DFT results

Formula	Space group	Case	Method	Electronic permittivity	experiment
B1 caesium fluoride	-	-	GGA-PBEsol	2.42	electronic permittivity 2.16 (293 K)
BaHo2ZnO5	Pnma, #62	structure relaxed with r2SCAN+D4	r²SCAN	4.21	-
beryllonite (sodium beryllium phosphate)	-	-	DFT-LDA	2.59	-
MnNb2O6	Pbcn	-	DFT-LDA	10.3	-